N12-SX gives Cs2VBr6 (Fm-3m) a maximum site-projected spin moment of 0.977 μB.

Hartree-Fock predicts that Cu3Nb2O8 (P-1) (remark: not the ground state) has a maximum site-projected spin moment of 0.920 μB. Experimentally, it has an ordered moment of 0.69 μB (triclinic, polar helicoidal magnetic phase, powder, for Cu, 1.6 K).

PBEsol predicts that the (010) surface of Na2UO3 (C2/m) (t_film = 15.3 Å) has a maximum site-projected spin moment of 1.526 μB.

M06-SX gives Na2FeBr4 (Cmmm) a maximum site-projected spin moment of 3.698 μB.

PBEsol gives LaMnF5 (C2/c) (remark: not the ground state) a maximum site-projected spin moment of 4.285 μB.

HSE06 gives substitutional Au on the Pt site in Pt2Ni3Cu5 (P-6m2) (25% Au substitution) a maximum site-projected spin moment of 1.221 μB.

r²SCAN gives PdFeCl4 (I-4) a maximum site-projected spin moment of 3.676 μB.

r²SCAN predicts that B substituting for N in SiN2 (Pa-3) (1 in 16) (remark: doubtful: two programs disagree under PBEsol) has a maximum site-projected spin moment of 0.536 μB.

PBEsol predicts that HCoOCl (P63mc) has a maximum site-projected spin moment of 2.524 μB.

r²SCAN gives NpOSe (P4/nmm) a maximum site-projected spin moment of 2.786 μB.

SOGGA predicts that the (001) surface of NaMoF6 (Fm-3m) (t_film = 4.2 Å) has a maximum site-projected spin moment of 0.818 μB.

PBEsol predicts that the (10-10) surface of PdRuF6 (R-3) (t_film = 5.8 Å) has a maximum site-projected spin moment of 1.494 μB.